Simulation summary

Q: What does DFT-HSE06 give for CsHgNO₃Cl₂ in P6₃/mmc, No. 194 ((101̄0)-plane biaxial strain: -0.5%)?
A: The theoretical energy gap is 4.67 eV.
As measured, unstrained CsHgNO3Cl2 (P63/mmc) has a band gap of 3.1 eV.